Computed values

cubic zinc peroxide was studied in MS-PBEl, where its calculated maximum gap around the Fermi energy equals 2.819 eV and its calculated gap between the highest occupied and lowest unoccupied levels equals 2.819 eV. In the lab, ZnO2 (Pa-3) shows a band gap of 4.6 eV (nanostructure, optical absorption). Within r²SCAN, the (100) facet of FeCoPt (Imm2, #44) (5.3 Å film) is found to have a WF of 4.5 eV. WMnNi₂ (I4/mmm, #139) was studied in HSE06, where its average DOS within approximately ±0.2 eV of the Fermi level equals 0.283 states/eV per atom, its spin polarisation in the vicinity of the Fermi level equals -22.30 % and its maximum site-projected spin moment equals 3.271 Bohr magnetons. AuCu₆Sn₅ (P6̄m2, #187) was studied in PBEsol, where its average DOS within approximately ±0.4 eV of the Fermi level equals 0.376 states/eV per atom. Within vdW-DF2, the (010) facet of YO₂ (C2/m, #12) (9.3 Å film) is found to have a CBM depth below vacuum of 2.3 eV. The Crᵢ (q = 0) defect in TiCrC (R3m, #160) (36-atom cell, from the pure elements) was studied in HSE06 (remark: doubtful: it includes the strain energy of another functional's geometry), where its energy of formation equals 3.3 eV. The Sb_P defect in Ag₅PO₄Se (P4/nmm, #129) (1 in 4) was studied in r2SCAN+D3(BJ)-ATM, where its energy of substitution equals 5.1 eV. Within HSE06, Ti₃Fe₂Al (P4/mmm, #123) is found to have a calculated E_gap of 0.0 eV. Within mBEEF, WMo₂CrC₄ (Pmm2, #25) is found to have an average DOS within approximately ±0.4 eV of the Fermi level of 0.240 states/eV per atom. The Y_Nb defect in rhombohedral perovskite potassium niobate (1 in 7) was studied in PBEsol+U, where its net μ_spin per cell equals 1.999 Bohr magnetons and its maximum site-projected spin moment equals 0.179 Bohr magnetons. Within r²SCAN, Si₈Ge₃C₃Sn₂ (Pm, #6) is found to have a formation energy from the elements of 0.4 eV atom⁻¹. A (010) slab of Mg₂CuNiGe₂ (about 12 Å thick ({001} on the underlying tetragonal axes), with Cd for the outermost Mg) was studied in r²SCAN, where its average DOS within approximately ±0.2 eV of the Fermi level equals 0.511 states/eV per atom. Within HSE06, H₂Al₂TeSeO₁₀ (C2, #5) is found to have a formation energy from the elements of -1.5 eV atom⁻¹. Within r2SCAN+rVV10, the V_H (q = 0) defect (site 1 of 2) in N₂H₃I₃ (P2₁/m, #11) (32-atom cell) is found to have a calculated gap between the highest occupied and lowest unoccupied levels of 0.224 eV. The (0001) facet of Li₂ZnSi (P6₃/mmc, #194) (12.2 Å film) was studied in r²SCAN, where its average distance from each atom to its closest neighbor equals 2.557 Å, its z_max − z_min of the slab's atomic positions equals 10.80 Å and its separation of the closest pair of atoms equals 2.417 Å. The (110) surface of Ca2MgAu (P4/mmm) (7.6 Å film) was studied in r²SCAN, where its WF equals 2.8 eV. Within BEEF-vdW, the Ga_Zn defect (site 1 of 2) in La₅Zn₃ (P4/mmm, #123) (1 in 12) (remark: doubtful: it includes the strain energy of another functional's geometry) is found to have an energy of substitution of -0.4 eV. Within LDA, MgBeHg8S4Se6 (C2) (remark: doubtful: it includes the strain energy of another functional's geometry) is found to have an enthalpy of mixing ΔH_mix from the Imm2 end members MgHg₄S₂Se₃ and BeHg₄S₂Se₃ of -9.198 meV/atom. Within r²SCAN, Hf substituting for Zr in Zr2N2Te (P-3m1) (1 in 12) is found to have a unit-cell parameter a of 3.694 Å, a cell parameter along the c axis of 7.087 Å, a mean dopant–neighbour distance over the 4 closest atoms of 2.144 Å and a relative change in mean atomic volume of -0.210 %. Within rev-vdW-DF2, Fe substituting for Ir in IrTe6I3 (R-3c) (1 in 4) is found to have a net μ_spin per cell of 1.014 Bohr magnetons and a maximum site-projected spin moment of 1.236 Bohr magnetons. LaScMn₆Rh₆P₈ (P6̄m2, #187) was studied in r²SCAN, where its average DOS within approximately ±0.4 eV of the Fermi level equals 0.520 states/eV per atom, its spin polarisation in the vicinity of the Fermi level equals -16.15 % and its maximum site-projected spin moment equals 2.600 Bohr magnetons. The C_N defect (site 1 of 2) in Ti₄GeN₃ (P6₃/mmc, #194) (16.7% C) was studied in r²SCAN, where its average DOS within approximately ±0.4 eV of the Fermi level equals 0.405 states/eV per atom. Within EV93, Ag₂AlBS₄ (C2, #5) is found to have a strong optical absorption onset E_onset at 10 μm⁻¹ of 3.400 eV, a 589 nm reflectivity of 21.15 %, a n(589 nm) of 2.703, an imaginary refractive index (589 nm) of 0.000, a n(193 nm) of 2.394 and an imaginary refractive index (193 nm) of 1.592. Fe₂CoPtB₂ (Fmm2, #42) was studied in PBEsol, where its unit-cell parameter a equals 4.318 Å, its b-axis lattice constant equals 7.154 Å, its cell parameter along the c axis equals 7.430 Å, its ρ_calc equals 11.21 g/cm³, its average distance from each atom to its closest neighbor equals 2.172 Å and its separation of the closest pair of atoms equals 2.159 Å. The (101̄0) facet of UCoSn (P6̄2m, #189) (12.0 Å film) was studied in LDA (remark: doubtful: it includes the strain energy of another functional's geometry), where its surface energy equals 1.7 J/m^2. Within r²SCAN, the As_Nb defect in A15 triniobium aluminide (Pm3̄n, #223) (1 in 24) is found to have an energy of substitution of -0.6 eV. Within LDA, CsKLaBiSe₄ (P2/m, #10) (remark: doubtful: it includes the strain energy of another functional's geometry) is found to have an enthalpy of mixing ΔH_mix from the P2/m end members Cs₂LaBiSe₄ and K₂LaBiSe₄ of 22.83 meV/atom. The (001) facet of CoSeS (P2₁3, #198) (5.6 Å film) was studied in PBEsol+SOC, where its VBM depth below vacuum equals 4.9 eV. Within LDA, K2NiF4-type dicalcium silicate is found to have a calculated E_gap of 4.2 eV. Within LDA, the Te_Sb (q = 0) defect (site 2 of 2) in BiSb₂GaTe₆ (P1, #1) (30-atom cell, from the pure elements) (remark: doubtful: it includes the strain energy of another functional's geometry) is found to have an energy of formation of 0.6 eV. Within PBEsol, Si substituting for Al in Zr5Cu2Al (C2/m) (1 in 4) (remark: doubtful: it relaxed to a cell whose proportions differ from the given one's by over 8%) is found to have an energy of substitution of -0.5 eV. The (100) facet of CuAl2-type iron digermanide (5.8 Å film) was studied in PBEsol+DMFT, where its largest screened d-shell local moment in the paramagnetic phase equals 1.284 Bohr magnetons, its max. instantaneous d moment equals 2.056 Bohr magnetons and its ratio of the quasiparticle effective mass to the band mass equals 3.215.